crystal; symmetry; system; functional; lowest optical phonon at the zone centre (negative if imaginary) [cm⁻¹]; mean electronic relative permittivity; long-wavelength refractive index (mean over directions); experimental value
α-quartz GeO2; P3_121, #152; uniaxially strained by +1.6% along [1-100]; PBEsol; 111.1; 3.193; 1.787; "unstrained GeO2 (P42/mnm): electronic permittivity = 4.1 (in the basal plane); unstrained GeO2 (quartz, P3121): refractive index = 1.735"